PBEsol gives Ti<sub>2</sub>Pt (I4/mmm) a B<sub>0</sub> of 177 GPa.

HSE06 predicts that BaNiO3 (P63mc) (+2% biaxial strain in the (0001) plane, other dimensions held) has a calculated min. direct gap of 3.201 eV.

PET-OMat-S+D3(BJ) (machine-learned potential) gives BaMg<sub>2</sub>SeS<sub>2</sub> (Immm) (-3% [001] uniaxial strain) a V/N of 23.3 A^3/atom.

r2SCAN predicts that Na<sub>5</sub>LiTePo<sub>2</sub> (Imm2) has an electron effective mass of 0.20 m_e.

PBEsol gives zinc-blende gallium(III) nitride (F-43m) (under biaxial strain of +2.4% in the (110) plane, other dimensions fixed) an energy difference ΔE with respect to the unstrained lattice of 17.65 meV atom⁻¹ and an average in-plane normal stress (+ tensile, − compressive) of 10.01 GPa.

PBEsol gives TaAu<sub>3</sub> (P-6m2) an electron-phonon resistivity at 300 K of 13.2 μΩ-cm.

M06-2X gives Sc2InN3 (P21/m) a calculated E<sub>g</sub> of 5.11 eV.

PBEsol gives NaHgInBr<sub>6</sub> (P312) an electron effective mass of 0.28 m_e.

RS-DDH gives LiIn<sub>2</sub>SbTe<sub>2</sub> (I-4m2) (under biaxial strain of +1.5% in the (110) plane) a calculated min. direct gap of 1.017 eV.

r²SCAN+D3(BJ) gives MgV2Cl6 (C2/m) (remark: not the ground state; without LO-TO splitting) a highest phonon wavenumber at q = 0 (without LO–TO splitting) of 331 cm-1.

In experiments on NaLiSO4 (P31c), the volume is 11.83 Å³/atom (296 K, diffraction). MACE-MPA-0 (machine-learned potential) gives NaLiSO4 (I-4) a V/N of 14.2 A^3/atom.

PBEsol predicts that Sr<sub>4</sub>PbTe<sub>5</sub> (I4/m) has a low-frequency dielectric constant of 24.7.

PET-OMAD-S (machine-learned potential) predicts that GaAl<sub>3</sub>As<sub>4</sub> (Pm) has a V/N of 22.9 A^3/atom.

PBEsol gives Cd<sub>6</sub>S<sub>2</sub>Te<sub>3</sub>Se (Cm) a density ρ of 5.570 g/cm³, an average nearest-neighbor distance ⟨d<sub>NN</sub>⟩ of 2.632 Å, a unit cell dimension a of 22.79 Å, a unit-cell edge length b of 4.390 Å, a unit-cell parameter c of 7.577 Å and an interaxial angle β in the conventional cell of 109.3 deg.

PBEsol+SOC predicts that CdMn2TiO6 (R3) has a net magnetic moment μ of 0.80 μB per atom.

r2SCAN gives Zr<sub>3</sub>InN (Pm-3m) a formation enthalpy of -0.98 eV per atom.